Calculated properties

Mg₃Cd₂ZnSe₆ in #156 by PET-OMat-S+D3(BJ) (machine-learned potential) → K0 50 GPa
ZnO in F-43m by PET-OMAD-S (machine-learned potential) → atomic volume 12 Å3/atom; vs measured: ZnO (P63mc): volume = 11.90 Å³/atom (293 K, diffraction)
Hg₃Mg₂Se₅ in #160 by optPBE-vdW (remark: without LO-TO splitting) → top zone-centre optical mode 290 cm⁻¹
ZrW₂Mo₅ in #139 by DFT-r2SCAN → calculated VBM–CBM gap 0.0 eV
Ti₅NbRh₂ in #115 by r2SCAN+SOC → mean density of states in a window of roughly ±0.2 eV centred on EF 1.215 states/eV per atom
Mn₂OSe in #156, at 1 GPa by DFT-PBEsol → atomic volume 13 Å3/atom
ZrTe₄ in #124 by DFT-PBEsol → elastic modulus C33 48.21 GPa, elastic modulus C44 18.37 GPa, Hill-averaged Poisson ratio 0.190, polycrystalline longitudinal sound velocity 3.079 km/s, aggregate shear-wave velocity VS 1.905 km/s, elastic Debye temperature θD 201.2 K
cubic BaFeO3 in Pm-3m by DFT-HSE06 → net spin moment 0.8 μB per atom; vs measured: saturation moment per atom = 0.7 μB (cubic perovskite, powder, in a saturating field, magnetisation)
Zn2Al3GaO8 in R-3m by DFT-r2SCAN → average high-frequency dielectric constant 3.373, directionally averaged long-wavelength refractive index 1.837, birefringence Δn (ne − no) 0.028
CoFeSb in #129 by DFT (LDA) → calculated VBM–CBM gap 0.0 eV
V₃MoN₄ in #187 by HISS+SOC → calculated VBM–CBM gap 0.0 eV
HgGaAlS₃Se in #1, ε_biax = -2% in the (010) plane by DFT-r2SCAN → cell length a 5.509 Å, cell length b 5.770 Å, c lattice constant 6.348 Å, crystallographic density Dx 4.855 g/cm^3, average nearest-neighbor distance 2.320 Å, shortest Hg–neighbor distance in the first coordination shell 2.554 Å
BeAu₂GeO₄ in #82 by DFT-HSE06 → formation energy from the elements -1.0 eV/atom
Y2Sc2As3S in Cmmm by HISS → atomic volume 22 Å3/atom
BeZn3S2TeSe in Amm2 by DFT-PBEsol → K0 69 GPa
TaVSn2 in I4mm, at 3 GPa by PBEsol+DMFT → long-time d-shell moment in the paramagnet (maximum over sites) 0.383 μB, largest instantaneous d-electron local moment 1.873 μB, mass enhancement m*/m 1.229
BaCu₂GeS₄ in #152 by DFT-PBEsol (remark: doubtful) → εs 12
nickel trialuminide (NiAl₃) in #12, +2% axial strain along [100] at fixed cross-section by DFT-PBEsol → lowest zone-centre optic mode frequency (negative when imaginary) 83.24 cm⁻¹
HfPd₃ in #221 by DFT-PBEsol → lowest zone-centre optic mode frequency (negative when imaginary) 115.5 cm⁻¹, electron-phonon mass enhancement parameter λ 0.059, electron mean free path at room temperature 51.29 nm
La₄Se₃S in #221 by DFT-PBEsol (remark: without LO-TO splitting) → top zone-centre optical mode 217 cm⁻¹
V₄SnB₂Se in #187, using the V₄SnC₂Se cell parameters by LDA+U → calculated VBM–CBM gap 0.0 eV
tialite (dialuminium titanium pentaoxide), uniaxial strain ε = -1.2% along [010] by DFT-PBEsol → lowest zone-centre optic mode frequency (negative when imaginary) 174.4 cm⁻¹, average high-frequency dielectric constant 4.155, directionally averaged long-wavelength refractive index 2.038; vs measured: unstrained Al2TiO5 (orthorhombic, Cmcm): refractive index = 2.04 (at 589 nm, greatest principal value)
LuScN2 in R3m by DFT-PBEsol → atomic volume 12 Å3/atom
HfMoS₃Te in #156, at 0.5 GPa by r2SCAN+D3(BJ) → relative volume change -1.296 %